First-principles data

calcium lanthanum selenide CaLaSe2 (I4_1/amd, No. 141), S_Se, 1 out of 16
functional: r2SCAN
substitution energy E_sub: -0.28 eV

niobium oxytribromide (P-42_1m, No. 113), I_Br (1-fold site), 1 out of 24
functional: HSE06+D3
theoretical widest gap in the density of states around E_F: 2.683 eV
theoretical occupied-unoccupied gap: 2.683 eV

In2MnGeO6 (R3, No. 146), Sb_Mn, 1 out of 4
functional: r2SCAN+rVV10
substitution energy E_sub: 4.34 eV

titanium niobium cobalt silicide Ti3NbCo4Si4 (Pm, No. 6)
functional: MACE-MPA-0 (machine-learned potential)
bulk modulus B_0: 143 GPa

Pd-Cu-In compound Pd5CuIn4 (P4/mmm, No. 123), (110) facet, 6.8 Å slab
functional: SOGGA
remark: doubtful
density of electronic states g(E) within roughly 0.2 eV on either side of the Fermi level: 0.446 states/eV per atom

lead hafnate (P2_1/m, No. 11), (010) facet, 8.6 Å slab
functional: r2SCAN
theoretical minimum direct band gap: 3.388 eV
experiment: bulk PbHfO3 (perovskite, Pbam): band gap 3.4 eV (optical measurement)

hafnium tungsten silicide Hf2WSi2 (P4/mbm, No. 127), (100) facet, 9.9 Å slab
functional: r2SCAN+SOC
vacuum work function: 4.11 eV

Cu2BeGeSe4 (I-42m, No. 121), P_Se, 1 out of 16
functional: PBEsol
density of electronic states g(E) within roughly 0.4 eV on either side of the Fermi level: 0.254 states/eV per atom

BaCuSn (P63/mmc)
functional: HSE06
density of electronic states g(E) within roughly 0.4 eV on either side of the Fermi level: 0.559 states/eV per atom

Sc-Cu-Sn compound ScCu4Sn (F-43m, No. 216), Co_Cu, 1 out of 16
functional: SevenNet-l3i5 (machine-learned potential)
substitution energy E_sub: -0.07 eV

Nb-Mo compound Nb4Mo (I4/m, No. 87), (110) facet, 10.3 Å slab
functional: HSE06
remark: doubtful: it includes the strain energy of another functional's geometry
γ_surf: 2.54 J/m^2

Si2CSn (Fmm2), (100) surface, 5.5 Å film
functional: HISS
electron affinity χ: 4.38 eV

Zr2AuAl2 (P4/mbm), (100) surface, 16.4 Å film
functional: r2SCAN
density of electronic states g(E) within roughly 0.2 eV on either side of the Fermi level: 0.449 states/eV per atom

alpha-osmium tetraphosphide (P2_1/c, No. 14)
functional: r2SCAN
theoretical widest gap in the density of states around E_F: 0.826 eV
theoretical occupied-unoccupied gap: 0.826 eV
experiment: band gap 0.4 eV (r, CdP4 type, powder, 300 to 500 K, thermal gap, twice the resistivity activation energy, resistivity vs temperature)

Ti3PtO (I4/mcm), Zr substituting for Ti (15-fold site), 16.7% Zr
functional: r2SCAN
density of electronic states g(E) within roughly 0.4 eV on either side of the Fermi level: 0.931 states/eV per atom

yttrium copper oxide Y3CuO (Cmcm, No. 63), Y_Cu×, 30-site supercell, all Δμ = 0 relative to the elemental phases
functional: r2SCAN
E_f: 2.37 eV

Er-Zn compound ErZn, slab model of the (110) surface, ~7 Å thick, outermost Er replaced by Lu
functional: r2SCAN
largest atomic spin magnetic moment: 2.828 μB

B2 IrAl (Pm-3m), As substituting for Ir, 1 in 16
functional: r2SCAN
substitution energy E_sub: 3.91 eV

zirconium tantalum antimonide Zr5TaSb2 (C2/c, No. 15)
functional: HSE06
density of electronic states g(E) within roughly 0.4 eV on either side of the Fermi level: 0.614 states/eV per atom

gallium(III) selenide (C2/m, No. 12)
functional: r2SCAN+D3(BJ)
remark: doubtful
electron band mass: 0.18 m_0

potassium cadmium tin sulfide K2CdSnS4 (I-4, No. 82), (100) facet, 7.2 Å slab
functional: HSE06
electron affinity χ: 3.40 eV

Ti2CuAl3 (P63/mmc), (10-10) surface, 13.3 Å film
functional: LDA
theoretical band-gap energy: 0.00 eV

Y-Hf-Ir compound YHfIr2 (P4/mmm, No. 123)
functional: PBEsol
elastic modulus C13: 144.7 GPa
elastic modulus C33: 258.2 GPa
elastic modulus C44: 63.11 GPa
isotropic Poisson ratio (VRH): 0.350
polycrystalline longitudinal elastic wave velocity v_l: 4.090 km s⁻¹
speed of sound (shear waves, polycrystal): 1.963 km s⁻¹

AuAsTe (P21/c)
functional: r2SCAN
volume: 26.8 Å³ per atom

GaSe (P-6m2), Cd substituting for Se (site 2 of 2), 1 in 16
functional: r2SCAN+D3(BJ)
lattice constant a: 3.771 Å
lattice parameter c: 15.74 Å
⟨d⟩ from the doped site to its 3 NNs: 2.675 Å
relative change in volume per atom: -1.273 %

NbW3S6Se2 (Imm2), neutral S vacancy (next to 1 Nb and 2 W), 24-atom cell
functional: r2SCAN+D3(BJ)
average displacement of first-nearest-neighbor atoms away from the defect site: -0.059 Å
max. displacement of host atoms: 0.137 Å

α-V2O5 (Pmmn), Sc substituting for V, 1 in 8
functional: r2SCAN+D3(BJ)-ATM
substitution energy E_sub: 1.38 eV

Cr2Rh2C, (10-11) film, about 9 Å thick (on the ordered crystal's own axes), with Fe for the outermost Cr
functional: PBEsol
average nearest-neighbor distance: 2.165 Å
z_max − z_min of the atomic positions: 8.413 Å
distance from a substituent to the closest unsubstituted atom of the slab: 1.879 Å

Zr4P3S (R-3m, No. 166)
functional: PBEsol
density of electronic states g(E) within roughly 0.4 eV on either side of the Fermi level: 0.454 states/eV per atom

cadmium polonide (F-43m, No. 216), (110) facet, 11.8 Å slab
functional: LDA
E_vac − E_VBM: 5.07 eV

L12 ytterbium trialuminide, (111) facet, 9.7 Å slab
functional: PBEsol
theoretical band-gap energy: 0.00 eV
experiment: bulk YbAl3 (Pm-3m): band gap 0 eV (a metal, no gap)

Heusler SnPd2Ti (Fm-3m, No. 225), (110) facet, 9.0 Å slab
functional: PET-MAD-S 1.6 (machine-learned potential)
γ_surf: 1.24 J/m^2